Computed values

PBEsol predicts that Sn2ZrTiO6 (Pmm2, No. 25) (uniaxial [010] strain of +3%, laterally clamped) has an electron effective mass m* of 0.33 mₑ.
HSE06@PBE gives In3Ga2AlP6 (P3m1, No. 156) (biaxially strained by -2.4% in the (0001) plane) a computed E_gap of 1.7 eV.
r²SCAN+rVV10 predicts that WMoS4 (C2/m, No. 12) (at a pressure of 3 GPa) (remark: doubtful) has an electron effective mass m* of 0.51 mₑ.
PBEsol gives ilmenite-type LiNbO3 (R-3) (+2.4% biaxial strain in the (0001) plane) a unit-cell parameter a of 5.320 Å, a cell parameter along the c axis of 14.09 Å, a density of 4.266 g/cm^3, an average nearest-neighbour interatomic distance of 1.959 Å, a d_min(O–first shell) of 1.897 Å and a longest O–neighbour distance in the first coordination sphere of 2.264 Å. In the lab, unstrained LiNbO3 (R-3) shows a = 5.212, c = 14.356 Å (powder, Powder X-ray Rietveld refinement). In the lab, unstrained LiNbO3 (ilmenite, R3c) shows a density of 4.628 g/cm³ (single crystal).
PBEsol gives alpha-quartz germanium dioxide (remark: doubtful) a signed birefringence (nε − nω) of 0.033. In experiments on it, the size of the birefringence is 0.04 (hexagonal).
PBEsol gives Au3Cl2Br (Immm, No. 71) a density of electronic states g(E) within roughly 0.2 eV on either side of the Fermi level of 0.351 states/eV per atom.
PBEsol predicts that LiMg2Pt (Fm-3m, No. 225) (biaxially strained by -1% in the (001) plane) (remark: without LO-TO splitting) has an ω_max(Γ) of 375 cm^-1.
PBEsol predicts that B3Al2P3As2 (Imm2, No. 44) has a G_Hill of 75.23 GPa and a Young's modulus (Voigt–Reuss–Hill average) of 185.5 GPa.
PBEsol predicts that rock-salt lanthanum monoselenide (at a pressure of 1.5 GPa) has a computed E_gap of 0.0 eV. When LaSe (NaCl type, Fm-3m) at ambient pressure is measured, the band gap is 0 eV (a metal, no gap).
PBEsol gives Pb2FeTaO6 (P4/mmm) (+1.6% biaxial strain in the (001) plane) (remark: not the ground state) an out-of-plane strain normal to (001) of -1.931 %.
MACE-MPA-0 (machine-learned potential) predicts that LaFePS (P4/nmm) (remark: without LO-TO splitting) has an ω_max(Γ) of 353 cm^-1.
SCAN gives wurtzite cadmium selenide an atomic volume of 29 Å³/atom. When CdSe (P63mc) is measured, the volume is 28.05 Å³/atom (diffraction).
GFN1-xTB (tight binding) gives brookite TiO2 (Pbca) (remark: doubtful) an electron effective mass m* of 2.80 mₑ. Experiment gives TiO2 (anatase, I41/amd) an electron mass of 1 m_e (single crystal).
PBE predicts that RbInH4 (I-4m2) has an atomic volume of 20 Å³/atom.
SevenNet-l3i5 (machine-learned potential) gives CaAl2ZrO6 (R32, No. 155) an atomic volume of 10 Å³/atom.
PBEsol gives Ta3VN4O4 (Cm, No. 8) (uniaxial [010] strain of +3%, laterally clamped) a computed direct band gap of 1.329 eV.
HSE03 predicts that NaSr2LaTi4O12 (P-42m, No. 111) (+1.6% biaxial (001) strain at constant perpendicular cell length) has a computed E_gap of 3.0 eV.
PET-OMAD-S+D3(BJ) (machine-learned potential) predicts that CsNaF2 (R-3m, No. 166) (biaxially strained by +0.5% in the (0001) plane) has an atomic volume of 18 Å³/atom.
PBEsol gives a 2D form of VPd5Br2 a density of electronic states g(E) within roughly 0.2 eV on either side of the Fermi level of 0.815 states/eV per atom, a spin polarization near the Fermi level of 60.13 % and a largest local magnetic moment (spin contribution) of 0.950 Bohr magnetons.
SevenNet-l3i5 (machine-learned potential) gives HfZr2TaO8 (Amm2, No. 38) an atomic volume of 11 Å³/atom.
PBE predicts that wurtzite aluminum nitride has a unit-cell parameter a of 3.132 Å, a cell parameter along the c axis of 5.024 Å, a density of 3.189 g/cm^3 and an average nearest-neighbour interatomic distance of 1.904 Å. When it is measured, a = 3.111, c = 4.978 Å (wurtzite, 298 K) and the density is 3.26 g/cm³ (hexagonal, theoretical).
LDA predicts that ScBP2 (P-3m1, No. 164) (under uniaxial strain of +0.75% in the [0001] direction) has a density of electronic states g(E) within roughly 0.2 eV on either side of the Fermi level of 0.477 states/eV per atom.
r²SCAN+D3(BJ) gives Al2PAs (P3m1) (+3% uniaxial strain along [0001]) an electron effective mass m* of 0.32 mₑ.
GFN1-xTB (tight binding) gives Ga3Al3AsP5 (P1, No. 1) a K0 of 63 GPa.